Simulation summary

## VOCl in Pmmn
HSEsol results
calculated minimum vertical gap between the valence and conduction bands: 2.93 eV
observed: optical gap 2.1 eV (roughly, at an unstated temperature, by optical absorption, on thin flakes)

## chalcopyrite CuAlTe2
vdW-DF-cx results
calculated minimum vertical gap between the valence and conduction bands: 1.15 eV
observed: band gap 2.06 eV